With r2SCAN, we obtain for rhombohedral AlBP₂ in R3m, No. 160 an atomic volume of 16.0 Å3/atom. Calculations on Sc6CoTe2 in P-62m (-1% uniaxial strain along [0001]) with PBEsol yield an atomic volume of 20.7 Å3/atom. With r²SCAN+D3(BJ), we obtain for rhombohedral ZrNCl in R3̄m, No. 166 (-3% biaxial strain in the (0001) plane) a length of lattice vector a of 3.496 Å, a unit cell dimension c of 28.18 Å, a ρ of 4.699 g/cc, an average distance from each atom to its closest neighbor of 2.295 Å, a shortest center-to-vertex distance in the N coordination polyhedron of 2.078 Å and a distance from nitrogen to the furthest atom in its first coordination sphere of 2.228 Å. As measured, unstrained ZrNCl (R-3m) has a = 3.605, c = 27.672 Å (single crystal, single-crystal X-ray diffraction). With vdW-DF-C09, we obtain for orthorhombic GeTi₂O₆ in C222, No. 21 an E_form of -2.66 eV per atom. Calculations on rhombohedral MoWS₄ in R3m, No. 160 (+2% biaxial strain in the (0001) plane) with LDA yield a hole effective mass m_h* harmonically averaged over directions of 0.574 m0. Calculations on Ga3P2As in P3m1 (+2.25% uniaxial strain along [0001]) with PET-OMat-S (machine-learned potential) yield a strain energy per atom of 4.677 meV per atom and a uniaxial stress σ (positive in tension) of 3.024 GPa. With PBEsol, we obtain for rhombohedral Co₈WTi₃ in R3m, No. 160 a net magnetization of 0.00 μ_B/atom. Calculations on rhombohedral CuCo₆ in R3̄m, No. 166 (-1% biaxial strain in the (0001) plane) with CHGNet 0.3.0 (machine-learned potential) yield an atomic volume of 10.8 Å3/atom. Calculations on monoclinic In₅N₂As₃ in C2, No. 5 with PBEsol yield an E_form of -0.04 eV per atom. Calculations on trigonal CoFe₂Pd in P3m1, No. 156 (on the lattice of MnFe2Co) with PBEsol (remark: doubtful) yield an electronic density of states near the Fermi level (within about 0.2 eV) of 1.208 states/eV per atom, an average Fermi velocity of 2.928 10⁵ m/s, a spin polarisation of the electronic states near the Fermi level of 14.30 %, a largest single-site spin moment (m_max) of 1.106 Bohr magnetons, an isotropically averaged Drude plasma energy of 6.089 eV and a Drude plasma frequency for light polarized in the basal plane of 6.683 eV. Calculations on InP with HSE06 yield a calculated bandgap of 1.23 eV. Experiment gives it a band gap of 1.35 eV (300 K). Calculations on a sheet of BiTaSe4 (-0.5% uniaxial strain in its plane, at right angles to a shortest lattice vector) with PBE yield an in-plane lateral strain of 0.181 %. With PBE, we obtain for BaZrTe3 in P63/mmc an atomic volume of 34.9 Å3/atom. Calculations on trigonal Sn₆O in P3̄1m, No. 162 with PBE yield an electronic density of states near the Fermi level (within about 0.2 eV) of 0.542 states/eV per atom. With LAK, we obtain for orthorhombic SnInPd₃Ni₃ in Pmm2, No. 25 a calculated bandgap of 0.00 eV. With PBE, we obtain for hexagonal Co₁₂Mo₂NbTa in P6̄m2, No. 187 (+1% biaxial strain in the (0001) plane) an electronic density of states near the Fermi level (within about 0.4 eV) of 0.940 states/eV per atom, a spin polarisation of the electronic states near the Fermi level of -12.19 %, a largest single-site spin moment (m_max) of 0.454 Bohr magnetons, a strain energy per atom of 3.219 meV per atom and a mean in-plane stress (negative in compression) of 4.641 GPa.